Computed values

r²SCAN+rVV10 gives WGeSi [Fmm2, no. 42] a mean atomic volume of 14.1 Å³/atom.
MACE-MPA-0 (machine-learned potential) gives TaMnCo2 [Fm-3m] a mean atomic volume of 13.2 Å³/atom.
r²SCAN-L gives SrNi2Mg3 [P6/mmm, no. 191] a mean atomic volume of 20.4 Å³/atom.
PET-OMAD-S (machine-learned potential) predicts that CsLiHgSe2 [I-4m2, no. 119] has a mean atomic volume of 27.3 Å³/atom.
r²SCAN+rVV10 predicts that CoCuAl2 [Cmme, no. 67] has a mean atomic volume of 12.1 Å³/atom.
SevenNet-l3i5 (machine-learned potential) predicts that YRu4As2P10 [P1] has a mean atomic volume of 16.0 Å³/atom.
r²SCAN+rVV10 predicts that Mn2Ga2Si [P-3m1] has a mean atomic volume of 14.3 Å³/atom.
MACE-MPA-0 (machine-learned potential) predicts that SnGe3 [R-3, no. 148] has a mean atomic volume of 24.2 Å³/atom.
PBEsol predicts that SnCd3TeSe3 [Fmm2, no. 42] has a mean atomic volume of 24.4 Å³/atom.
r2SCAN gives Sc4CoRh5Sn4 [Pm, no. 6] a mean atomic volume of 17.9 Å³/atom.
HSE06 gives Hg2Zn3S3Te2 [Cm] a mean atomic volume of 25.6 Å³/atom.
SevenNet-0 (machine-learned potential) predicts that Hf3Zr3Ir4Cu2 [C2/m] (remark: doubtful: it relaxed to a cell whose proportions differ from the given one's by over 8%) has a mean atomic volume of 17.8 Å³/atom.
r2SCAN predicts that MnZnCr3AlSe8 [R3m, no. 160] has a mean atomic volume of 21.3 Å³/atom.
PBEsol predicts that Ba2HfTiS6 [P4mm, no. 99] has a mean atomic volume of 23.0 Å³/atom.
PBEsol predicts that Mg2YPd [Cmcm] has a mean atomic volume of 21.5 Å³/atom.
r2SCAN gives Nb4N5 [I4/m, no. 87] a mean atomic volume of 11.3 Å³/atom. In the lab, it shows a volume of 11.28 Å³/atom (diffraction).
HSE06 gives GaAl3AsPSb2 [Cm, no. 8] a mean atomic volume of 25.3 Å³/atom.
r²SCAN+D3(BJ) predicts that ScCuSSe [C2/m, no. 12] has a mean atomic volume of 19.1 Å³/atom.
HSE06 predicts that Li2YO6I [R-3, no. 148] has a mean atomic volume of 11.5 Å³/atom.
r2SCAN predicts that Ag4Sn [I4/m, no. 87] has a mean atomic volume of 18.5 Å³/atom.
r2SCAN predicts that Cs2CdSbH [P21/m, no. 11] has a mean atomic volume of 39.0 Å³/atom.
r2SCAN gives Ba4SbBr5 [C2/m] a mean atomic volume of 40.8 Å³/atom.
HSE06+D3 gives CdPSe2S [C2/m, no. 12] a mean atomic volume of 24.5 Å³/atom.
rVV10 predicts that sodium zirconium chloride (Na2ZrCl6) [R-3, no. 148] has a mean atomic volume of 25.6 Å³/atom.
LDA gives Bi2Si2O7 [C2/m, no. 12] a mean atomic volume of 13.5 Å³/atom.
PBEsol predicts that Cu2Ru3O8 [C2/m, no. 12] (remark: doubtful) has a mean atomic volume of 10.6 Å³/atom.
r2SCAN predicts that ZrV2Ge2 [P4/mbm, no. 127] has a mean atomic volume of 15.7 Å³/atom.
PET-OMAD-S (machine-learned potential) predicts that TiPd2Au4 [C2/m, no. 12] has a mean atomic volume of 15.9 Å³/atom.
r2SCAN predicts that YRu4P2 [P42/mnm, no. 136] has a mean atomic volume of 14.9 Å³/atom.
PET-OMat-S (machine-learned potential) gives K2Al2Se3S [P1, no. 1] a mean atomic volume of 30.7 Å³/atom.
r2SCAN gives V2Ru2Ga [Cmcm, no. 63] a mean atomic volume of 13.4 Å³/atom.
MACE-MPA-0 (machine-learned potential) gives Zr3Sc5Fe2Co6 [C2, no. 5] a mean atomic volume of 15.6 Å³/atom.